Q: What does PET-OMat-S (machine-learned potential) give for AlHfTi2N4 (P2/m)?
A: The E_f is -1.56 eV atom⁻¹.

Task: estimate the r²SCAN result for MgY₂Ni₄Si₃ (P4̄m2, tetragonal) ((110) plane strained biaxially by +1.5%).
Answer: density of states N(E) averaged over approximately EF ± 0.2 eV 0.631 states/eV per atom, E_strain 4.175 meV atom⁻¹ and average of the two in-plane principal stresses (tension taken as positive) 2.879 GPa

Task: estimate the HSE06 result for BaTiAs₂O₈ (P3̄, trigonal).
Answer: atomic volume 14.7 Å³ per atom

Task: estimate the PBEsol result for Mn₂N (P3̄1m, trigonal).
Answer: minimum optical phonon frequency ω_min at the Γ point (imaginary modes negative) 175.8 cm-1

Q: What does HSE06 give for MoSiGe (P3₂12, trigonal)?
A: The calculated direct gap Eg,dir is 0.966 eV.

Task: estimate the HSE06 result for NbCo₆Al₅ (Cmmm, orthorhombic).
Answer: density of states N(E) averaged over approximately EF ± 0.4 eV 0.356 states/eV per atom, electron spin polarization in an energy window around EF -9.89 % and maximum spin magnetic moment on a single atom 1.068 μB

Q: What does AM05 give for MgCuSTe (P4/mmm, tetragonal) (under 4.5 GPa pressure)?
A: The atomic volume is 18.6 Å³ per atom.

Q: What does PBEsol give for ordered LiGaSe₁.₅S₀.₅ (Fmm2, orthorhombic)?
A: The me* is 0.35 m_0.

Q: What does BLYP give for PdPtNi₆ (P6̄m2, hexagonal) (alternating spin-up and spin-down (0001) planes)?
A: The density of states N(E) averaged over approximately EF ± 0.2 eV is 2.736 states/eV per atom, the electron spin polarization in an energy window around EF is -3.24 % and the maximum spin magnetic moment on a single atom is 0.291 μB.

Q: What does WC give for an isolated sheet of ordered W₀.₅Mo₀.₅Te₂?
A: The calculated energy band gap is 0.00 eV.

Task: estimate the r²SCAN result for V2MoO6 (P-31m) (+1.2% biaxial strain in the (0001) plane).
Answer: unit-cell parameter a 4.920 Å, unit-cell parameter c 4.384 Å, density ρ 5.310 g cm⁻³, avg. NN distance rNN 1.964 Å, shortest center-to-vertex distance in the Mo coordination polyhedron 1.974 Å and maximum first-shell bond length around molybdenum 1.974 Å

Task: estimate the PBEsol result for U₂Co₃Si (P6₃/mmc, hexagonal).
Answer: magnetization M 0.04 μB/atom

Task: estimate the r²SCAN+rVV10 result for ordered CoGa₀.₈Al₀.₂ (P4/mmm, tetragonal) (-0.75% [110] uniaxial strain).
Answer: atomic volume 11.3 Å³ per atom

Q: What does LDA give for ordered YSn₀.₇₅Si₁.₂₅ (C2, monoclinic)?
A: The density of states N(E) averaged over approximately EF ± 0.4 eV is 0.417 states/eV per atom.

Task: estimate the PBEsol result for FePtCu (Imm2) (spins up-up-down).
Answer: avg. NN distance rNN 2.593 Å

Q: What does PBEsol give for Co₂PtNi₄ (Imm2, orthorhombic)?
A: The unit-cell parameter a is 2.540 Å, the b is 3.497 Å, the unit-cell parameter c is 17.63 Å, the density ρ is 11.62 g cm⁻³ and the avg. NN distance rNN is 2.428 Å.

Task: estimate the LDA result for ZnHfO₃ (R3̄, rhombohedral) (remark: doubtful: it includes the strain energy of another functional's geometry).
Answer: E_f -2.88 eV atom⁻¹

Q: What does PBEsol give for Ta₂GaC (R3̄m, rhombohedral)?
A: The bulk modulus B0 is 198 GPa.

Q: What does MACE-MPA-0 (machine-learned potential) give for Ru₂Cu₇ (Immm, orthorhombic)?
A: The minimum optical phonon frequency ω_min at the Γ point (imaginary modes negative) is 47.55 cm-1.

Task: estimate the HSE12 result for MnN₂Se₂ (C2/m, monoclinic) (ferromagnetic alignment).
Answer: magnetization M 0.60 μB/atom

Q: What does r²SCAN give for MoFeCo4Al2 (R-3m)?
A: The density ρ is 7.639 g cm⁻³, the avg. NN distance rNN is 2.461 Å, the unit-cell parameter a is 4.083 Å, the unit-cell parameter c is 19.94 Å and the average Mo-site bond length (8 nearest neighbors) is 2.512 Å.

In experiments on Mg2SiO4 (Imma), the volume is 9.63 Å³/atom (diffraction).
Task: estimate the HSE06 result for wadsleyite (Mg₂SiO₄).
Answer: atomic volume 9.6 Å³ per atom

Task: estimate the PBEsol result for Ti₈Ru₃Ag (P4/mmm, tetragonal).
Answer: E_f -0.40 eV atom⁻¹

Q: What does rev-vdW-DF2 give for ordered W₀.₇₅Mo₀.₂₅S₂ (Imm2, orthorhombic) ((010) plane strained biaxially by -3%)?
A: The harmonic mean of the directional hole effective masses is 0.889 m_0, the E_strain is 31.50 meV atom⁻¹ and the average of the two in-plane principal stresses (tension taken as positive) is -9.667 GPa.